Crystal, Symmetry, Case, Functional, Remark, Result, lab value
NaY2AgSe4, "P2/m, no. 10", "neutral yttrium vacancy (site 1 of 2), 32 atoms per supercell", HSE06, "doubtful: a hybrid seldom loses a moment, so this one has probably kept a false state from its start", computed widest gap in the density of states around E_F 1.974 eV; computed E_LUMO − E_HOMO 0.000 eV; total spin moment per cell 0.000 Bohr magnetons; highest spin magnetic moment among all atomic sites 0.000 Bohr magnetons, -
stannite Cu2ZnGeS4, I-42m, "B substituting for Cu, 1 in 8", HSE06, doubtful, computed widest gap in the density of states around E_F 1.040 eV, "undoped Cu2ZnGeS4 (stannite, I-42m): band gap 2.25 eV (300 K, direct)"
CsGaS3, "P2_1/c, no. 14", "neutral gallium interstitial, 40 atoms per supercell", evGW@r2SCAN, doubtful, computed widest gap in the density of states around E_F 2.314 eV, "CsGaS3 (P21/c): optical gap 2.78 eV (at an unstated temperature, by diffuse reflectance spectroscopy, on a powder)"
ThOI2, "R3m, no. 160", "neutral oxygen vacancy, 28 atoms per supercell", LDA, -, computed widest gap in the density of states around E_F 1.126 eV; computed E_LUMO − E_HOMO 0.406 eV, -
Ba2ZrSnO6, P4/mmm, "neutral O vacancy (next to 2 Zr), 30-atom cell", HSE06, -, computed widest gap in the density of states around E_F 3.489 eV; computed E_LUMO − E_HOMO 1.207 eV, "undoped BaZr0.5Sn0.5O3 (alloy, Pm-3m): band gap 4.2 eV (UV-vis diffuse reflectance at room temperature)"
lithium superoxide (LiO2), "P2_1/c, no. 14", "nitrogen at the oxygen position (4-fold site), 1/32 substitution", DD-RSH-CAM, -, computed widest gap in the density of states around E_F 2.854 eV; computed E_LUMO − E_HOMO 2.854 eV; total spin moment per cell 1 Bohr magnetons; highest spin magnetic moment among all atomic sites 0.432 Bohr magnetons, -
H8CdCuO4Cl4, "P-1, no. 2", "sulfur at the oxygen position (2-fold site), 1/8 substitution", LDA, -, computed widest gap in the density of states around E_F 2.417 eV; computed E_LUMO − E_HOMO 0.000 eV, -
BaNpP2O8, "C2/c, no. 15", "neutral oxygen vacancy (site 4 of 4), 48 atoms per supercell", PBEsol, -, computed widest gap in the density of states around E_F 0.276 eV; computed E_LUMO − E_HOMO 0.276 eV, -
wolframite-type ScNbO4, P2/c, -, evGW0@r2SCAN, -, computed widest gap in the density of states around E_F 5.562 eV; computed E_LUMO − E_HOMO 5.562 eV, "band gap 4.8 eV (monoclinic wolframite-type, powder, UV-vis diffuse reflectance)"
InGa3Al2P6, "C2, no. 5", -, DD-PBE0, -, computed widest gap in the density of states around E_F 2.183 eV; computed E_LUMO − E_HOMO 2.183 eV, -
K2PbZrSe4, "P2/m, no. 10", "neutral selenium interstitial, 32 atoms per supercell", r²SCAN, -, computed widest gap in the density of states around E_F 0.961 eV; computed E_LUMO − E_HOMO 0.961 eV, -
CdMn2Br6, -, free-standing 2D crystal, HSEsol, -, computed widest gap in the density of states around E_F 4.066 eV; computed E_LUMO − E_HOMO 4.066 eV; highest spin magnetic moment among all atomic sites 4.635 Bohr magnetons, -
β′-molybdenum trioxide, "P2_1/c, no. 14", -, HSE06, doubtful, computed widest gap in the density of states around E_F 2.708 eV; computed E_LUMO − E_HOMO 2.708 eV, MoO3 (Pnma): band gap 2.9 eV (crystalline)
GeSi11, "R3, no. 146", -, evGW@r2SCAN, -, computed widest gap in the density of states around E_F 0.995 eV; computed E_LUMO − E_HOMO 0.995 eV, -
Cd3Hg2Se2Te3, Cm, -, GW (G0W0 from r2SCAN), -, computed widest gap in the density of states around E_F 0.436 eV; computed E_LUMO − E_HOMO 0.436 eV, -
baddeleyite-type titanium dioxide, -, "arsenic at the titanium position, As doping level: 12.5%", HSE06, "doubtful: a missing or small moment may come from starting with too little spin, or none", computed widest gap in the density of states around E_F 2.514 eV; computed E_LUMO − E_HOMO 0.000 eV; total spin moment per cell 0.000 Bohr magnetons; highest spin magnetic moment among all atomic sites 0.000 Bohr magnetons, undoped TiO2 (phase not stated): band gap 3.2 eV